DFT results

compound, symmetry, system, method, remark, volume [Å³ per atom], expt.
Ga4NAs3, Cm, -, GFN1-xTB (tight binding), -, 20.8, -
orthorhombic Rb2CuBr3Cl, No. 38, -, DFT (r2SCAN), not the ground state, 36.5, -
tetragonal Ba2VO4, No. 139, (100) plane strained biaxially by +3%, DFT (r2SCAN), -, 15.8, -
tetragonal lanthanum niobate, No. 88, (001) plane strained biaxially by +1.6%, r²SCAN+SOC, -, 14.4, unstrained LaNbO4 (C2/c): volume 13.85 Å³/atom (diffraction)